Calculated properties

monoclinic Ga2Ge2O7 in P21/c by a search for surface states (r2SCAN) -> theoretical total in-gap energy width of surface states 0.29 eV, theoretical energy by which filled surface states extend into the bandgap 0.29 eV, theoretical extension of empty surface states into the gap from the conduction band edge 0.00 eV
NaBiS2 in C2/c by r2SCAN+rVV10 -> magnetization M 0.00 μ_B/atom
hexagonal Mg2InN in P63/mmc by r2SCAN -> density ρ 4.35 g/cm^3, cohesive energy of the solid 3.21 eV per atom, D(E_F) 0.192 per eV per atom
trigonal K13Sc24S40 in P3m1 by r2SCAN+rVV10 -> heat of formation -2.08 eV per atom
tetragonal CuAlSnS4 in I-4 by DD-r2SCANH with spin-orbit coupling -> theoretical VBM–CBM gap 2.55 eV
tetragonal ordered HgTe0.2S0.8 in I-4 by r2SCAN+rVV10 -> magnetization M 0.00 μ_B/atom
orthorhombic Cs4Zn3As2S2 in Pccm by HSE06+D3 -> volume 27.9 A^3/atom
monoclinic Ca4Fe14O25(20-3) surface in C2 by r2SCAN+U (remark: may be polar) -> surface energy σ 1.06 J/m^2
monoclinic CsNaSiAs2 in C2/m by r2SCAN+rVV10 -> density ρ 3.81 g/cm^3, ΔE vs. competing phases 40 meV atom⁻¹
monoclinic Cs12Ag5Bi6InBr36 in C2/m by HSEsol -> volume 35.7 A^3/atom
tetragonal Li4O(OH)2(001) surface in I4/mmm by band alignment in G0W0 (on r2SCAN's bands) -> G₀W₀ ionization energy (IE) of the lowest-energy facet 6.48 eV, electron affinity from one-shot GW -1.00 eV
tetragonal Ni18ThO20 in P4/nmm by r2SCAN+U -> magnetization M 0.00 μ_B/atom
rhombohedral La4CuAl3O12 in R-3 by r2SCAN -> density ρ 6.67 g/cm^3, ΔE vs. competing phases 27 meV atom⁻¹, cohesive energy of the solid 6.48 eV per atom
Tl9GaTi3O12 in Pm by derived from HSE06, and from the study of doping limits (r2SCAN, against HSE06's band edges) -> width of the Fermi-level window between the doping limits 0.36 eV
olivine-type CaMnGeO4 by r2SCAN+U -> magnetization M 0.00 μ_B/atom
tetragonal Zr8Ru2N5 in P4/nmm by r2SCAN -> volume 14.2 A^3/atom
triclinic Ca2Mo3O8(010) surface in P-1 by r2SCAN+U+rVV10 -> surface energy σ 1.07 J/m^2
LiYGeSe4 in Pnma, (010) surface by r2SCAN+rVV10 -> surface energy σ 0.53 J/m^2
orthorhombic ScTi2Ru3 in Cmmm by r2SCAN -> average energy of a set of vacancies 2.64 eV
tetragonal Ca3Sn2Se2S3 in I4/mmm by the study of doping limits (r2SCAN+rVV10, against HSE06's band edges) -> lowest Fermi level attainable by p-type doping, referenced to the VBM -1.43 eV, E_CBM − E_pin for n-type doping 0.50 eV
Cr2P4O13 in P21/c, (100) surface by r2SCAN+U -> surface energy σ 0.87 J/m^2
hexagonal TiFeSb in P63mc by r2SCAN -> compression modulus 106 GPa
C54 TiGe2 in Fddd by BEEF-vdW -> volume 16.2 A^3/atom [lab value: volume = 15.97 Å³/atom (diffraction)]
orthorhombic TiIr2 in Cmcm by r2SCAN -> density ρ 16.29 g/cm^3, ΔE vs. competing phases 226 meV atom⁻¹, cohesive energy of the solid 6.92 eV per atom, D(E_F) 0.94 per eV per atom
tetragonal ZrTaN(001) surface in P4/nmm by RPBE -> O adsorption energy (RPBE) -0.06 eV
orthorhombic Pt3InSn5(010) surface in Imm2 by r2SCAN+rVV10 -> surface energy σ 0.92 J/m^2
rhombohedral AlRhO3 in R-3 by r2SCAN -> density ρ 6.14 g/cm^3, ΔE vs. competing phases 103 meV atom⁻¹, cohesive energy of the solid 5.53 eV per atom
orthorhombic MgSiN2 in Pna21 by HISS -> theoretical HISS band gap 6.49 eV, theoretical difference between the lowest direct and fundamental band gaps (E_dir − E_g) in HISS 0.46 eV [lab value: band gap = 5.6 eV (wurtzite-type superstructure, orthorhombic, powder, X-ray absorption and emission spectroscopy)]
tetragonal KCoO2 in P4/nmm by r2SCAN+U -> compression modulus 76 GPa
triclinic Ni2TiSi2O8 in P-1 by r2SCAN+U -> theoretical minimum vertical gap between the valence and conduction bands 2.72 eV
FeNi5Ga2 in P4/mmm by r2SCAN -> compression modulus 194 GPa
rhombohedral Ba7Al12O25 in R3m by HSE06 -> density ρ 3.38 g/cm^3, ΔE vs. competing phases 76 meV atom⁻¹